Formula  Symmetry  measured  Theory  Volume [Å³ per atom]
GaP (gallium monophosphide)  -  volume = 20.24 Å³/atom (diffraction)  GGA-PBE  21.3
GeSe$_2$ (germanium(IV) selenide)  #72  -  PBE+D3(BJ)  28.2
Ni$_3$RhCu$_2$Al$_2$  #42  -  GGA-PBEsol  11.8
HfZrSiGeO$_8$  #119  -  SevenNet-0 (machine-learned potential)  11.6
Ni$_6$PSn$_2$  #189  -  DFT-LDA  12.5
La$_8$Sn$_5$Pb  #82  -  GGA-PBEsol  32.4
wurtzite InSb  P63mc  InSb (F-43m): volume = 33.98 Å³/atom (diffraction)  GGA-PBEsol  34.7
Rb$_3$Ge$_3$BrCl$_2$I$_6$  #8  -  MACE-MPA-0 (machine-learned potential)  42.1